Calculated properties

brownmillerite Sr2In2O5 [Ima2], uniaxially strained by +1% along [001] by PET-OMAD-S (machine-learned potential) -> mean atomic volume 15.5 Å3/atom; vs measured: unstrained Sr2In2O5 (Ima2): volume 15.46 Å³/atom (diffraction)
cubic zirconium(IV) sulfide [Fd-3m] by r2SCAN -> mean atomic volume 23.8 Å3/atom
La2InGe [P4/mmm] by r2SCAN -> enthalpy of formation -0.73 eV atom⁻¹
orthorhombic Cs2Rb2NaLi3S4 [Fmm2] by PET-OMat-S (machine-learned potential) -> mean atomic volume 26.8 Å3/atom
cubic MgInBi [F-43m] by r2SCAN (remark: doubtful: the gap is so narrow that the bands may be crossed or inverted) -> calculated VBM–CBM gap 0.03 eV
monoclinic GdLaON [P2/m] by SevenNet-l3i5 (machine-learned potential) -> mean atomic volume 16.3 Å3/atom
rhombohedral CaCd2ZnTe4 [R3m] by rVV10+U -> average electron effective mass 0.09 m₀
Cs2Rb2BeAsP [R3m], +1.5% biaxial strain in the (0001) plane by r2SCAN+D3(BJ)-ATM -> mean atomic volume 40.0 Å3/atom
LiAgSc2S4 [I-4] by PBEsol (remark: without LO-TO splitting) -> top zone-centre optical mode 354 cm^-1
AlB2-type manganese diboride, [0001]–[11-20] shear strain: +3.38% by PBEsol -> net magnetization 0.00 μ_B/atom; vs measured: unstrained MnB2 (AlB2 type, P6/mmm): saturation moment per atom 0.0833 μB (bulk magnetic measurements)
rhombohedral MgCdO2 [R3m], at p = 8 GPa by r2SCAN (remark: doubtful) -> mean electronic dielectric constant ε∞ 3.950, n∞ (orientational average) 1.988
Na2Rb2SSe [P4mm] by PBEsol -> mean electronic dielectric constant ε∞ 4.087, n∞ (orientational average) 2.022